Simulation summary

Ag5Ti2F13 in C2/m, +1.5% biaxial strain in the (001) plane / PBE (remark: doubtful) / directionally averaged hole effective mass (harmonic mean): 4.475 m_e
Al2SeS in No. 187 / r2SCAN+D4 / directionally averaged hole effective mass (harmonic mean): 0.541 m_e
YPdInO4 in No. 107 / r²SCAN (remark: doubtful) / directionally averaged hole effective mass (harmonic mean): 1.786 m_e
SnSi2GeO8 in No. 1 / PBEsol (remark: doubtful) / directionally averaged hole effective mass (harmonic mean): 3.355 m_e
CdZnTe2 in No. 160 / PBEsol / directionally averaged hole effective mass (harmonic mean): 0.159 m_e
Sn3GeSi2N8 in No. 6, -3.6% biaxial strain in the (001) plane / PBE+D3 (remark: doubtful) / directionally averaged hole effective mass (harmonic mean): 1.495 m_e
GaAlP2 in No. 115 / LAK / directionally averaged hole effective mass (harmonic mean): 0.322 m_e
RuO4 in No. 15, +0.75% biaxial strain in the (100) plane / rev-vdW-DF2 (remark: doubtful) / directionally averaged hole effective mass (harmonic mean): 4.386 m_e
La2ScAlO6 in No. 123, at 6 GPa / PBE / directionally averaged hole effective mass (harmonic mean): 0.756 m_e
perovskite CsCaF3 / PBEsol (remark: doubtful) / directionally averaged hole effective mass (harmonic mean): 3.631 m_e
In3AlP3As in No. 39 / PBEsol / directionally averaged hole effective mass (harmonic mean): 0.162 m_e
2H-WS2 in P63/mmc, -2.25% uniaxial strain along [11-20], other dimensions held / GFN1-xTB (tight binding) (remark: doubtful: it relaxed to a cell whose proportions differ from the given one's by over 8%) / directionally averaged hole effective mass (harmonic mean): 0.668 m_e / energy difference ΔE with respect to the unstrained lattice: 5.912 meV atom⁻¹ / uniaxial stress σ (positive in tension): -5.093 GPa; vs expt.: WS2 (single layer, P63/mmc): hole mass 0.39 m_e (monolayer, film, 300 K, parabolic fit of ARPES bands)
AlGaO3 in No. 161, +3.6% biaxial strain in the (0001) plane / LDA (remark: doubtful) / directionally averaged hole effective mass (harmonic mean): 0.937 m_e
GeSi2N4 in No. 6, +0.8% biaxial strain in the (001) plane / PBE / directionally averaged hole effective mass (harmonic mean): 1.150 m_e / energy difference ΔE with respect to the unstrained lattice: 1.705 meV atom⁻¹ / mean in-plane normal stress in the tension-positive convention: 3.149 GPa
TiO2 in No. 62, +1.5% shear strain between [100] and [010] / PBEsol / directionally averaged hole effective mass (harmonic mean): 2.978 m_e / energy difference ΔE with respect to the unstrained lattice: 0.274 meV atom⁻¹ / shear stress τ: 0.346 GPa; vs expt.: unstrained TiO2 (anatase, I41/amd): hole mass 0.8 m_e (298 K)
InSbOF5 in C2/m / PW91 (remark: doubtful) / directionally averaged hole effective mass (harmonic mean): 2.027 m_e
Sc4GaN5 in No. 166 / PBE / directionally averaged hole effective mass (harmonic mean): 0.621 m_e
LiGaO2 in No. 123, +1.6% uniaxial strain along [001] / LAK / directionally averaged hole effective mass (harmonic mean): 1.281 m_e / energy difference ΔE with respect to the unstrained lattice: 2.905 meV atom⁻¹ / uniaxial stress σ (positive in tension): 7.971 GPa
Mg3S2Se in No. 8 / PBEsol (remark: doubtful) / directionally averaged hole effective mass (harmonic mean): 0.767 m_e
cubic CaHfO3, at 1.5 GPa / PBEsol (remark: doubtful) / directionally averaged hole effective mass (harmonic mean): 1.251 m_e
GeSi5N8 in No. 6 / PBEsol / directionally averaged hole effective mass (harmonic mean): 1.064 m_e
Pb5STe4 in No. 139, +1% biaxial strain in the (001) plane / r²SCAN / directionally averaged hole effective mass (harmonic mean): 0.124 m_e
tetragonal Ru2Si3 in No. 116, -0.75% biaxial strain in the (001) plane / PBEsol / directionally averaged hole effective mass (harmonic mean): 0.358 m_e / energy difference ΔE with respect to the unstrained lattice: 2.026 meV atom⁻¹ / mean in-plane normal stress in the tension-positive convention: -3.079 GPa; vs expt.: unstrained Ru2Si3 (orthorhombic, Pbcn): hole mass 7.5 m_e (Hall mobility and Seebeck)
CdHg2Zn2S5 in No. 44, +1.5% biaxial strain in the (010) plane, other dimensions held / PBE+D3(BJ) / directionally averaged hole effective mass (harmonic mean): 0.213 m_e